Compound; Symmetry; Case; Method; Remark; Cell volume per atom [Å3/atom]; experimental value
33R-SiC; -; -2.4% (10-10) biaxial strain; r²SCAN; -; 10; unstrained SiC (P3m1): volume = 10.33 Å³/atom (diffraction)
Sb2NaTe4; P3m1; -; LDA; -; 32; -
SnIn2MgN4; Pmm2; -; HSE06; -; 14; -
PdRhSrO6; P312; -; PET-OMat-S (machine-learned potential); -; 14; -
RbLiCuAs; P21/m; +1% biaxial strain in the (001) plane; SevenNet-l3i5 (machine-learned potential); -; 26; -
Cu2SnIn; P-3m1; P-3m1 ordering, 25% unlike pairs; r²SCAN; -; 18; -
Al2NiCu4Ag; Pm; -; PET-OMat-S (machine-learned potential); -; 13; -
Ga6AuCa; P4/mmm; at p = 5 GPa; PET-OMat-S (machine-learned potential); doubtful: it relaxed to a cell whose proportions differ from the given one's by over 8%; 19; -